Calculated properties

According to r2SCAN+rVV10, NaAl11N12 (R3, rhombohedral) (far pair) has a computed widest gap in the density of states around EF of 2.859 eV and a computed occupied-unoccupied gap of 0.438 eV.
At the AM05 level, orthorhombic ZnSiN2 (Pna21, orthorhombic) shows a computed widest gap in the density of states around EF of 3.443 eV and a computed occupied-unoccupied gap of 3.443 eV.
According to HSE06, CsPbI3 (Cmcm) has a computed widest gap in the density of states around EF of 3.092 eV and a computed occupied-unoccupied gap of 3.092 eV.
Experimentally, undoped BiPO4 (phase not stated) has a band gap of 3.85 eV. At the r²SCAN level, a substitutional Si impurity at the P site (SiP) in hexagonal BiPO4 (P3121, trigonal) (1 in 6) shows a computed widest gap in the density of states around EF of 4.668 eV and a computed occupied-unoccupied gap of 0.000 eV.
Experiment gives undoped Cu2ZnSnSe4 (I-4) a band gap of 1.0 eV (direct). According to HSE06, a substitutional Y impurity at the Sn site (YSn) in kesterite Cu2ZnSnSe4 (1 in 4) (remark: doubtful) has a computed widest gap in the density of states around EF of 0.989 eV.
At the HSEsol level, a substitutional Al impurity at the Ge site (AlGe) in Ti2GeO6 (C2/c, monoclinic) (1 in 4) shows a computed widest gap in the density of states around EF of 3.700 eV, a computed occupied-unoccupied gap of 1.780 eV, a net μ_spin per cell of 1 μ_B and a highest spin magnetic moment among all atomic sites of 0.426 μ_B.
At the HSE03 level, Hg2Zn4SeTe5 (P3m1, trigonal) shows a computed widest gap in the density of states around EF of 0.476 eV and a computed occupied-unoccupied gap of 0.476 eV.
Experiment gives undoped Pb3O4 (red lead, P42/mbc) a band gap of 2.25 eV. At the ωB97X level, Ge substituting for Pb (site 2 of 2) in Pb3O4 (Pbam) (1 in 12) shows a computed widest gap in the density of states around EF of 6.448 eV and a computed occupied-unoccupied gap of 6.448 eV.
At the HSE06 level, a free-standing 2D crystal of MoTe2 shows a computed widest gap in the density of states around EF of 1.533 eV and a computed occupied-unoccupied gap of 1.533 eV.
At the rVV10 level, Cl substituting for Te (site 1 of 2) in W3Se2Te4 (P-6m2) (1 in 16) shows a computed widest gap in the density of states around EF of 0.232 eV and a computed occupied-unoccupied gap of 0.000 eV.
According to HSE06, a neutral vacancy on the Sb sublattice (VSb) (next to 4 In) in In5GaAs3Sb3 (Cm, monoclinic) (36-atom cell) has a computed widest gap in the density of states around EF of 0.571 eV and a computed occupied-unoccupied gap of 0.000 eV.
At the LDA level, a substitutional P impurity at the S site (PS) (site 7 of 7) in ordered SnPtS3.5Se0.5 (Pm, monoclinic) (1 in 14) shows a computed widest gap in the density of states around EF of 0.618 eV and a computed occupied-unoccupied gap of 0.000 eV.
In experiments on AgAlO2 (Pna21), the optical gap is 2.95 eV (at an unstated temperature, on a powder). At the HSE06 level, a substitutional S impurity at the O site (SO) (3-fold site) in AgAlO2 (Pna21, orthorhombic) (1 in 16) shows a computed widest gap in the density of states around EF of 1.893 eV and a computed occupied-unoccupied gap of 1.893 eV.
At the HSE06 level, a neutral Se-on-Te antisite (site 2 of 3) in HgZn5Se3Te3 (Cm) (36-atom cell) shows a computed widest gap in the density of states around EF of 1.379 eV and a computed occupied-unoccupied gap of 1.379 eV.
When undoped Cd0.5Zn0.5Se (alloy, F-43m) is measured, the band gap is 2.1 eV (experimental value quoted from Adachi's 2009 compilation). At the DD-r2SCANH level, a neutral vacancy on the Se sublattice (VSe) (next to 3 Cd and 1 Zn) in ordered Cd0.5Zn0.5Se (Pmn21, orthorhombic) (32-atom cell) shows a computed widest gap in the density of states around EF of 2.618 eV and a computed occupied-unoccupied gap of 2.618 eV.
According to mTASK, neutral S on the Te site (STe) (site 2 of 3) in ordered W0.25Mo0.75S0.5Te1.5 (Pmm2, orthorhombic) (24-atom cell) has a computed widest gap in the density of states around EF of 0.461 eV and a computed occupied-unoccupied gap of 0.461 eV.
In experiments on undoped BaMoO4 (I41/a), the band gap is 4.43 eV (Urbach fit of absorption edge). According to r²SCAN, a substitutional Ga impurity at the Mo site (GaMo) in tetragonal BaMoO4 (1 in 8) has a computed widest gap in the density of states around EF of 2.954 eV and a computed occupied-unoccupied gap of 0.328 eV.
At the r2SCAN50 level, a neutral vacancy on the O sublattice (VO) (site 4 of 4) in TiI2O7 (Cmc21, orthorhombic) (40-atom cell) shows a computed widest gap in the density of states around EF of 6.263 eV and a computed occupied-unoccupied gap of 6.263 eV.
When CuCNS (P63mc) is measured, the band gap is 3.6 eV. At the HSE06 level, CuCNS (P63mc, hexagonal) shows a computed widest gap in the density of states around EF of 3.197 eV and a computed occupied-unoccupied gap of 3.197 eV.
At the DSH level, a substitutional Ni impurity at the N site (NiN) in CN (Pnnm, orthorhombic) (1 in 24) shows a computed widest gap in the density of states around EF of 3.229 eV, a computed occupied-unoccupied gap of 3.229 eV, a net μ_spin per cell of 1 μ_B and a highest spin magnetic moment among all atomic sites of 0.311 μ_B.
According to r2SCANh, a neutral vacancy on the S sublattice (VS) (site 1 of 2) in ordered CdS0.375Se0.375Te0.25 (Pm, monoclinic) (32-atom cell) has a computed widest gap in the density of states around EF of 1.883 eV and a computed occupied-unoccupied gap of 1.883 eV.
According to GGA-PBEsol, a neutral Te vacancy (next to 1 Cd and 3 Zn) in CdZn4Te5 (I-4) (30-atom cell) has a computed widest gap in the density of states around EF of 1.307 eV and a computed occupied-unoccupied gap of 1.307 eV.
Experimentally, undoped Zn2PN3 (Cmc21) has a band gap of 3.7 eV (powder, diffuse reflectance). At the DD-PBE0 level, Ni substituting for P in Zn2PN3 (Cmc21) (12.5% Ni) shows a computed widest gap in the density of states around EF of 2.078 eV, a computed occupied-unoccupied gap of 1.536 eV, a net μ_spin per cell of 1 μ_B and a highest spin magnetic moment among all atomic sites of 0.703 μ_B.
According to Hartree-Fock, a substitutional Zr impurity at the Ti site (ZrTi) in NiCr2TiO6 (R3, rhombohedral) (1 in 4) has a computed widest gap in the density of states around EF of 14.33 eV and a computed occupied-unoccupied gap of 14.33 eV.
At the r2SCAN+rVV10 level, a substitutional Ag impurity at the Mg site (AgMg) (site 1 of 2) in Mg2CoWO6 (R3, rhombohedral) (1 in 8) (remark: doubtful: the run may have ended in a false, metastable or unconverged electronic or spin state) shows a computed widest gap in the density of states around EF of 1.139 eV and a computed occupied-unoccupied gap of 0.000 eV.
According to HSE06, a neutral O interstitial in MgNiF5 (C2/c) (28-atom cell) (remark: not the ground state) has a computed widest gap in the density of states around EF of 2.380 eV, a computed occupied-unoccupied gap of 2.380 eV, a net μ_spin per cell of 4 μ_B and a highest spin magnetic moment among all atomic sites of 0.936 μ_B.
At the DD-PBE0 level, ordered Mg0.4Cd0.6Se0.4Te0.6 (I-4m2, tetragonal) shows a computed widest gap in the density of states around EF of 2.099 eV and a computed occupied-unoccupied gap of 2.099 eV.
According to GGA-PBEsol, a substitutional Ba impurity at the K site (BaK) (site 2 of 3) in ordered Rb0.5K1.5AuP (Pm, monoclinic) (1 in 12) has a computed widest gap in the density of states around EF of 0.784 eV and a computed occupied-unoccupied gap of 0.000 eV.
At the GGA-PBEsol level, a substitutional Si impurity at the As site (SiAs) (site 1 of 3) in GaAlBAs3 (Cm, monoclinic) (1 in 18) shows a computed widest gap in the density of states around EF of 0.324 eV and a computed occupied-unoccupied gap of 0.000 eV.
According to HSE06, In substituting for Cd in CdZn3S2Se2 (Cm) (1 in 4) has a computed widest gap in the density of states around EF of 2.007 eV.
When RbZn2BO3Br2 (R32) is measured, the optical gap is 5.79 eV (UV absorption edge). At the r2SCAN0 level, RbZn2BO3Br2 (R32, rhombohedral) shows a computed widest gap in the density of states around EF of 6.386 eV and a computed occupied-unoccupied gap of 6.386 eV.
According to optPBE-vdW, a substitutional K impurity at the Sr site (KSr) (site 3 of 3) in SrSiO3 (P-1, triclinic) (1 in 6) has a computed widest gap in the density of states around EF of 4.692 eV and a computed occupied-unoccupied gap of 0.000 eV.